| formula | symmetry | functional | result | measured |
|---|---|---|---|---|
| VNb$_{3}$C$_{2}$N$_{2}$ | P$\bar{6}$m2 | PET-MAD-S 1.6 (machine-learned potential) | shear modulus (Hill average) 85.66 GPa; Young's modulus (Hill average) 227.5 GPa; elastic constant C11 325.0 GPa; elastic constant C12 227.7 GPa; elastic constant C13 81.60 GPa; elastic constant C33 560.5 GPa | - |
| AlIn2Ga3N6 | Cm | GFN1-xTB (tight binding) | shear modulus (Hill average) 40.81 GPa; Young's modulus (Hill average) 106.4 GPa; highest zone-centre vibration of the computed cell 496.2 cm⁻¹; energy of mixing from AlIn5N6 and AlGa5N6 in the P31m structure -42.50 meV/atom; Poisson's ratio (Hill average) 0.303; Vickers hardness (empirical estimate) 6.163 GPa | - |
| GaYSc$_{8}$N$_{10}$ | P2/m | PET-MAD-S 1.6 (machine-learned potential) | shear modulus (Hill average) 144.3 GPa; Young's modulus (Hill average) 346.9 GPa; highest zone-centre vibration of the computed cell 680.0 cm⁻¹; energy of mixing from Sc4GaN5 and Sc4YN5 in the R-3m structure 16.59 meV/atom | - |
| Ag$_{2}$K$_{4}$SbAs | Amm2 | SevenNet-l3i5 (machine-learned potential) | shear modulus (Hill average) 7.49 GPa; Young's modulus (Hill average) 19.49 GPa; highest zone-centre vibration of the computed cell 210.9 cm⁻¹; energy of mixing from K2AgAs and K2AgSb in the Cmcm structure 3.066 meV/atom; Poisson's ratio (Hill average) 0.301; longitudinal speed of sound in a polycrystal 2.719 km/s | - |
| PtZrGe$_{2}$ | Pmma | MACE-MPA-0 (machine-learned potential) | shear modulus (Hill average) 47.65 GPa; Young's modulus (Hill average) 126.7 GPa; highest zone-centre vibration of the computed cell 215.1 cm⁻¹; Poisson's ratio (Hill average) 0.329; longitudinal speed of sound in a polycrystal 4.303 km/s; transverse speed of sound in a polycrystal 2.171 km/s | - |
| GaAs | - | DFT (PBEsol) | shear modulus (Hill average) 42.91 GPa; Young's modulus (Hill average) 106.7 GPa; elastic constant C11 108.9 GPa; elastic constant C12 49.36 GPa; elastic constant C44 54.83 GPa; Poisson's ratio (Hill average) 0.243 | shear modulus 46.6 GPa, Young's modulus 123 GPa, C11 118.8 GPa (single crystal, 300 K), C12 53.5 GPa (zincblende), C44 59.4 GPa (zinc blende, 300 K), Poisson's ratio 0.29 (sphalerite) |
| Ni$_{4}$Pd$_{8}$PtCo$_{3}$ | R3m | EAM (force field) | shear modulus (Hill average) 57.39 GPa; Young's modulus (Hill average) 155.9 GPa; elastic constant C11 278.0 GPa; elastic constant C12 145.9 GPa; elastic constant C13 129.3 GPa; elastic constant C33 288.7 GPa | - |
| InAl$_{2}$ScO$_{6}$ | R3 | DFT (PBEsol) | shear modulus (Hill average) 101.5 GPa; Young's modulus (Hill average) 257.6 GPa; elastic constant C11 378.1 GPa; elastic constant C12 167.6 GPa; elastic constant C13 96.68 GPa; elastic constant C33 251.4 GPa | - |